Calculated properties

Compound  Space group  Case  Theory  Calculated smallest direct gap [eV]  lab value
PbFCl-type zirconium oxysulfide  -  -  GW (G₀W₀@PBE)  1.637  -
Li₂Nb₄O₁₁  C2/m  at 9 gigapascals  hybrid DFT (HSE06)  4.037  -
HfSn3O6  P4/mmm  -  r²SCAN0  3.765  -
As₂Te₂Se  R3m  -  GW (G₀W₀@PBE)  0.274  -
cubic BZO  Pm-3m  uniaxially strained by +2.4% along [111]  DFT (PBEsol)  3.235  unstrained BaZrO3 (cubic perovskite, Pm-3m): smallest direct gap = 5.3 eV (Gamma-Gamma)
Cs2SnI6  Fm-3m  +2% uniaxial strain along [111]  DFT (PBE)  0.291  -
PbCdBr₄  P2/m  -  DFT (PBE)  3.007  -
KY₂AgO₄  C2/m  -2.4% isotropic strain within the (010) plane  HSE06@PBE  4.239  -
AlB₇P₈  Pmm2  -  HSE06@PBE  1.168  -
ScAlN₂  P3m1  cell parameters taken from GaAlN₂  hybrid DFT (HSE06)  4.110  -
CsAs₄F₁₃  I-4  -  HSE06@PBE  7.090  -
Ta₃NbO₁₀  Amm2  -  PBE0@PBE  5.358  -
Y₂NF₂Br  P-6m2  at 3 gigapascals  HSE06@PBE  4.083  -
Li₂TaNbO₆  R-3  -  HSE06@PBE  4.944  -
HfZr₃O₈  P-4m2  +0.75% isotropic strain within the (100) plane  GW (G₀W₀@PBEsol)  5.764  -
PbSnO3  P4mm  -  GW (G₀W₀@PBEsol)  2.992  PbSnO3 (Fd-3m): band gap = 2.8 eV (powder, UV-vis diffuse reflectance)
Cs₂Ni₃P₂I₂  Fmm2  at 1 gigapascals  DFT (PBEsol)  1.254  -
NaAgClBr  R3m  -0.75% isotropic strain within the (0001) plane  MS2  2.787  -
BiSbI₆  -  atomically thin sheet, in-plane εxx = εyy = +1.6%  WC  2.431  -
elpasolite cesium silver antimony chloride  -  -  DFT (PBEsol)  2.261  -
Mg₂STe  P3m1  -  DFT (LDA)  1.250  -
Ca2SnZrO6  Fm-3m  -  HSE06@PBE  5.433  -
gamma-gallium(II) selenide  -  -1.5% isotropic strain within the (0001) plane  HSE06@PBE  1.849  unstrained GaSe (R3m): band gap = 2.1 eV (Photoluminescence)
ZnSiN2  P3m1  -0.5% uniaxial strain along [0001]  GW (G₀W₀@LDA)  2.043  -